DFT results

crystal & symmetry & system & theory & result & experimental value \\
\hline
Cu2DySi2 & I4/mmm, tetragonal & - & PBEsol & density of states within about 0.2 eV of the Fermi level 1.613 states/eV per atom; spin polarisation near the Fermi level -83.63 %; largest spin moment on one atom 4.733 μB & ordered moment = 8.2 μB (for Dy, neutron powder diffraction) \\
(11$\bar{2}$0) Ti$_3$Pt$_2$NiSi$_3$ surface & P3m1, #156 & 6.1 Å film & r2SCAN+rVV10 & surface energy 2.55 J/m2 & - \\
Ge$_2$Si$_5$C & P3m1, #156 & Ga dopant on a Si site (site 3 of 5), 5% Ga & PBEsol & density of states within about 0.4 eV of the Fermi level 0.119 states/eV per atom & - \\
Mg4Pd9AuP4 & Cm & far pair & r2SCAN+D3(BJ)-ATM+SOC & density of states within about 0.4 eV of the Fermi level 0.237 states/eV per atom & - \\
Hf$_5$NbB$_4$ & P4/m, #83 & - & PET-OMat-S (machine-learned potential) & bulk modulus 166 GPa & - \\
ordered Mg$_{0.5}$Zn$_{0.5}$S$_{0.25}$Te$_{0.75}$ & Pm, #6 & P dopant on a S site, 1 in 4 & PBEsol & substitution energy 2.29 eV & - \\
ordered Sc$_{0.25}$In$_{0.5}$Ga$_{0.25}$N & C2/m, #12 & - & r2SCAN & calculated smallest direct gap 1.742 eV & - \\
(110) TiMo$_2$Al surface & F$\bar{4}$3m, #216 & 4.4 Å film & r2SCAN & work function 4.51 eV & - \\